Calculated properties

Within r2SCAN+rVV10, AgAlSeS (space group I2_12_12_1) is found to have an atomic volume of 22.5 Å^3/atom.

sodium thallium silver oxide (Na3TlAg2O6) (space group C2/m) was studied in r2SCAN+rVV10, where its bulk elastic modulus equals 78 GPa.

The (310) facet of zirconium bismuth nitride (Zr3BiN) (space group Pm-3m) was studied in r²SCAN (remark: perhaps lowered by a distortion), where its surface energy σ equals 0.99 J m-2.

Au2SnTeS2 (space group Imm2) was studied in r2SCAN+rVV10, where its net spin moment equals 0.00 Bohr magnetons per atom.

The (510) facet of scandium oxide (Sc5O2) (space group C2/c) was studied in r²SCAN, where its r2SCAN molecular adsorption energy of NH3 equals -0.96 eV.

VTe2I2 (space group C2/m) was studied in r2SCAN+D4, where its formation energy from the elements equals -0.34 eV per atom.

Within r²SCAN, the (0001) surface of BaSb2O6 (space group P-31m) (remark: may be polar) is found to have a surface energy σ of 2.11 J m-2.

Within r²SCAN, a (111)-oriented OsGe32Si31 surface (space group P-43m) (remark: may be polar) is found to have a surface energy σ of 1.39 J m-2.

In the lab, AlBO3 (R-3c) shows a volume of 7.91 Å³/atom (diffraction). calcite-type AlBO3 (space group R-3c) was studied in a learned potential, at 300 K with vibrations, on a structure that the potential relaxed and DFT didn't, where its volume at 300 K from a machine-learned potential including vibrational effects equals 7.91 Å^3/atom.

Within r²SCAN, yttrium nickel boride (Y27NiB53) (space group P-6m2) is found to have a net spin moment of 0.00 Bohr magnetons per atom.

Within r2SCAN+rVV10, Ge5Te6 (space group R-3m) is found to have a net spin moment of 0.00 Bohr magnetons per atom.

Within r²SCAN, the (10-13) facet of Ti-Ni-Be compound Ti2Ni3Be (space group P6_3/mmc) is found to have a surface energy σ of 2.33 J m-2.

Within r2SCAN+rVV10, silver magnesium indium telluride (AgMgInTe3) (space group C222_1) is found to have a rigidity modulus of 13 GPa and a Young's modulus E of 36 GPa.

SrPrScO4 (space group P212121) was studied in HSE (remark: 4f moments left out), where its net spin moment equals 0.00 Bohr magnetons per atom.

Within HSE, Sr5Al10Si14O48 (space group P1) is found to have a calculated minimum direct band gap of 6.12 eV and a calculated E_g (with SOC) of 6.12 eV.

Within r²SCAN, the (111) facet of zirconium tin oxide (Zr15SnO32) (space group P1) is found to have a surface energy σ of 1.19 J m-2.

titanium tin oxide (TiSnO4) (space group Cmmm) was studied in the study of doping limits (r2SCAN, against HSE06's band edges), where its n-type doping limit (E_CBM − E_F) equals -0.31 eV, its p-type Fermi-level pinning energy above the valence-band maximum equals 1.10 eV and its lower of the n-type and p-type doping limits equals -0.31 eV.

Within r2SCAN+rVV10, Ag2HgGeTe2S2 (space group Pmn2_1) is found to have a rigidity modulus of 14 GPa and a Young's modulus E of 38 GPa.

Within the study of a defect (r2SCAN+rVV10, against HSE06's band edges), hydrogen in an interstitial position in zinc telluride (ZnTe) (space group P6_422) is found to have a defect formation energy at mid-gap under the most favorable growth conditions of 1.99 eV.

cobalt nickel silicide (CoNi3Si8) (space group Pm-3m) was studied in r²SCAN, where its bulk elastic modulus equals 177 GPa.

Ni as a dilute alloying solute in tantalum gallium carbide (Ta3GaC) (space group Cmcm) was studied in r²SCAN, where its Ga-site substitutional solution enthalpy of Ni equals 0.30 eV, its Ga-site substitutional solution enthalpy of Ni at solute saturation equals 0.99 eV and its misfit volume of substitutional nickel on the gallium sublattice equals -2.6 Å3.

A neutral missing nickel atom in spinel nickel orthogermanate (Ni-rich limit) was studied in r²SCAN, where its defect formation energy equals 3.85 eV.

CuGaSnSe4 (space group I-4) was studied in r2SCAN+rVV10, where its atomic volume equals 24.5 Å^3/atom.

bismuth aluminum oxide (BiAlO3) (space group Pcca) was studied in G0W0 from r2SCAN (with r2SCAN's spin-orbit coupling added), where its calculated smallest direct gap from G0W0 with spin-orbit coupling equals 3.96 eV and its calculated energy difference between the lowest direct and fundamental quasiparticle gaps (G₀W₀ including spin–orbit coupling) equals 0.11 eV.